We ran DFT (PBE) on an ultrathin sheet of Ge2 S5 Sb1 Sc1 (-2% uniaxial strain along the shortest lattice vector) and found that its theoretical direct gap Eg,dir is 0.908 eV. We ran HSE06 hybrid DFT on cubic perovskite RbZnF3 in Pm-3m and found that its theoretical direct gap Eg,dir is 7.703 eV. When Mg4SeTe3 in P-4m2 is calculated with HSE06@PBE, the theoretical direct gap Eg,dir is 2.996 eV. We ran r2SCAN meta-GGA on rhombohedral Ge1 Hf1 O6 Zn2 in R3 and found that its theoretical direct gap Eg,dir is 3.775 eV. When GeSiO4 in C2 (+1.2% uniaxial strain along [100]) is calculated with HSE06@PBE, the theoretical direct gap Eg,dir is 5.684 eV. When cubic BP is calculated with GW (G0W0@PBE), the theoretical direct gap Eg,dir is 4.308 eV. In the lab, BP (F-43m) shows a smallest direct gap of 4.25 eV (film, photo- and electroreflectance). We ran DFT-LDA on monoclinic Mo4 Se3 Te5 in Pm and found that its theoretical direct gap Eg,dir is 0.853 eV. We ran GLLB-SC on orthorhombic Br1 Cl4 Li5 in Immm (at 10 GPa) and found that its theoretical direct gap Eg,dir is 9.608 eV.